Within PBE, Pt2La2SiGe (Pmm2, #25) (2/2 superlattice) is found to have an atomic volume of 22.8 A^3/atom. Within PBEsol, SnCs2Br3Cl3 (R3m, #160) (1/1 superlattice) is found to have a harmonic average of the effective mass of holes over crystal directions of 1.065 m_e. A 2D sheet of SnS2 (180°-twisted bilayer, S-on-S stacking) was studied in LDA, where its VBM depth below vacuum equals 6.92 eV. Within r2SCAN, ordered SnS0.5Te0.5 (R-3m, #166) is found to have an atomic volume of 28.0 A^3/atom. Within PET-MAD-S 1.6 (machine-learned potential), NbTaCN (P3m1, #156) (1/1 superlattice) is found to have an atomic volume of 11.2 A^3/atom. ordered GaAs0.5P0.5 (P2_1/m, #11) (2/2 superlattice) was studied in PET-OMAD-S (machine-learned potential), where its atomic volume equals 21.5 A^3/atom. Within HSE03, a 2D sheet of InS (2L, θ = 180°, S-over-hollow registry) is found to have a VBM depth below vacuum of 6.44 eV. TlScS2 (R-3m, #166) was studied in PET-OMat-S (machine-learned potential), where its G_Hill equals 28.68 GPa, its Hill-averaged Young's modulus equals 72.53 GPa, its single-crystal elastic constant C11 equals 91.22 GPa, its single-crystal elastic constant C12 equals 27.54 GPa, its single-crystal elastic constant C13 equals 31.73 GPa and its single-crystal elastic constant C33 equals 98.26 GPa. Within LDA, Sn2NiFeTi2 (P-4m2, #115) (2/2 superlattice) is found to have a magnetic moment of 0.25 μ_B/atom. CuGaSeS (I212121) (3 + 3 superlattice) was studied in PBE, where its formation energy per atom equals -0.52 eV per atom. Experiment gives Ga0.5In0.5P (alloy, F-43m) a band gap of 1.92 eV (298 K, totally disordered alloy, near 1:1 Ga:In). CuAu-ordered InGaP2 (P-4m2) was studied in GW (G0W0 from PBE), where its calculated bandgap energy equals 1.65 eV. CrNbTiN3 (P-3m1, #164) was studied in HSE06, where its maximum site-projected spin moment equals 2.758 μ_B. Within PBE, InScO3 (P3m1, #156) (3/3 superlattice) (remark: doubtful: it includes the strain energy of another functional's geometry) is found to have a formation energy per atom of -2.40 eV per atom. In experiments on NiMnY2O6 (P21/c), the saturation moment per atom is 0.497 μB (polycrystal, 5 K, magnetization up to 5 T). Within LDA, NiMnY2O6 (P-6m2, #187) (1/1 superlattice) is found to have a magnetic moment of 0.37 μ_B/atom. A 2D sheet of CrPCl (180°-twisted bilayer, P-on-Cl stacking) was studied in vdW-DF-C09, where its maximum site-projected spin moment equals 2.443 μ_B. InSc2AlO6 (R3) was studied in HSE06, where its calculated bandgap energy equals 5.72 eV. Within HSE06@PBE, a 2D sheet of WSTe (180°-twisted bilayer, S-on-W stacking) (remark: doubtful) is found to have an E_vac − E_CBM of 2.75 eV. Within MACE-MPA-0 (machine-learned potential), K4Cl2IBr (P2/c) (2 + 2 superlattice) is found to have a bulk modulus of 15 GPa. Within PBE+D3(BJ), a 2D sheet of Ge2P2Te (bilayer, parallel stacking, P over Ge) is found to have a DOS within ~0.2 eV of EF of 0.385 states/eV per atom and a bilayer E_bind per unit area of 0.515 J/m². A 2D sheet of WSe2 was studied in LDA, where its E_vac − E_CBM equals 3.76 eV. Within PBEsol, ordered Cd0.5Hg0.5Se (P3m1, #156) (3/3 superlattice) is found to have an atomic volume of 28.6 A^3/atom. A 2D sheet of In2Te3 (bilayer, parallel stacking, Te above subsurface Te) was studied in PBE+D3(BJ), where its DOS within ~0.2 eV of EF equals 0.355 states/eV per atom and its bilayer E_bind per unit area equals 0.506 J/m². A sheet of HfTe2 (two layers, parallel, Te over Te) was studied in PBEsol, where its workfunction equals 4.74 eV. Within BLYP, Ni2Pt2Co2FeMn (Pmmm, #47) (1/1 superlattice) is found to have a formation energy per atom of -0.16 eV per atom.